Hf2Fe4SnC [#123]
functional: DFT (PBE)
remark: doubtful: the average over energy may be far from the value at the Fermi level itself, and can even change the other way
DOS within ~0.2 eV of E_F: 0.206 states/eV per atom

GeBi2Sb2Te7 [P3m1]
functional: r2SCAN meta-GGA
remark: doubtful: the result may have an error that comes from the set-up or the analysis
electron band mass: 0.11 mₑ

CsCaHfNbO6 [#216]
functional: DFT (PBEsol)
calculated band gap: 2.49 eV

ZnIn2Se4 [Aem2]
functional: DFT (PBEsol)
V/N: 26.4 Å^3/atom
measured: ZnIn2Se4 (I-4): volume = 26.60 Å³/atom (diffraction)

Li3Ti8O16 [#115], ε_[001] = +3%, uniaxial
functional: optB88-vdW
DOS within ~0.4 eV of E_F: 0.291 states/eV per atom

zinc blende AlP [#216], under biaxial strain of -3% in the (110) plane, other dimensions fixed
functional: GFN1-xTB (tight binding)
remark: without LO-TO splitting
highest optical phonon frequency at Γ: 418 cm^-1
measured: unstrained AlP (F-43m): zone-centre TO phonon = 13.2 THz

KTiOTe [#25]
functional: r2SCAN meta-GGA
DOS within ~0.2 eV of E_F: 0.193 states/eV per atom
⟨v_F⟩: 2.117 10⁵ m/s
spin polarisation in the vicinity of the Fermi level: 52.03 %
largest atomic spin magnetic moment: 0.925 μB

Nb2CAs MAX phase, (0001)-plane biaxial strain: -1.5%
functional: TPSS
DOS within ~0.2 eV of E_F: 0.376 states/eV per atom